How well do first-principles methods describe CdV2(P2O7)2 (P-1)?

Volume
- calculated, PBEsol+U: 11.82 Å³/atom
- calculated, PBE+U: 12.57 Å³/atom
- calculated, r2SCAN+U: 11.91 Å³/atom
- calculated, PBE: 12.39 Å³/atom
- calculated, SevenNet-l3i5 (machine-learned potential): 12.58 Å³/atom
- measured: 11.79 Å³/atom (diffraction)